Computed values

hexagonal Zr2CoP2 (space group No. 194)
functional: GGA-PBE
largest spin moment on one atom: 0.000 μB

amakinite (H2FeO2)
functional: r2SCAN+rVV10
net magnetic moment: 0.80 μB per atom

C11b molybdenum digermanide, +1% biaxial strain in the (001) plane
functional: PET-OMat-S (machine-learned potential)
volume: 15.6 Å³ per atom
measured: unstrained MoGe2 (Pnma): volume 15.65 Å³/atom (diffraction)

tetragonal Cu3Ni5 (space group No. 139)
functional: GGA-PBE
net magnetic moment: 0.23 μB per atom

orthorhombic TaW3C2N2 (space group No. 25)
functional: GGA-PBEsol
lattice constant a: 2.906 Å
lattice constant b: 5.663 Å
lattice constant c: 5.023 Å
density: 15.76 g/cm³
mean distance to the nearest neighbour: 2.183 Å
shortest distance from N to its first shell of neighbours: 2.177 Å

hexagonal HfMoN2 (space group No. 187), on the lattice of HfZrN2
functional: GGA-PBEsol
remark: doubtful
mean Fermi velocity: 3.311 10⁵ m/s

tetragonal hafnium germanate (space group No. 115)
functional: PW91
remark: doubtful
hole mass (harmonic mean over directions): 1.679 m_e

tetragonal Pb4CCl4 (space group No. 139), on the lattice of Cd4CCl4
functional: r2SCAN meta-GGA
mean distance to the nearest neighbour: 2.603 Å
mean distance from the Pb site to its first shell of neighbours: 2.405 Å

In2AlAsSb2 (space group P3m1), +1.6% biaxial strain in the (0001) plane, other dimensions held
functional: GGA-PBE
energy relative to the unstrained cell: 5.010 meV/atom
mean in-plane stress, positive in tension: 1.516 GPa

tetragonal W2Si3C5 (space group No. 119), -3% biaxial strain in the (001) plane, other dimensions held
functional: PET-OMAD-S (machine-learned potential)
energy relative to the unstrained cell: 32.41 meV/atom
mean in-plane stress, positive in tension: -16.34 GPa

monoclinic BiSbSeTe2 (space group No. 8), +1% biaxial strain in the (001) plane
functional: r2SCAN0
theoretical band gap: 1.20 eV

tetragonal Ba2TiSnO6 (space group No. 123)
functional: HSE06 hybrid DFT
theoretical band gap: 3.90 eV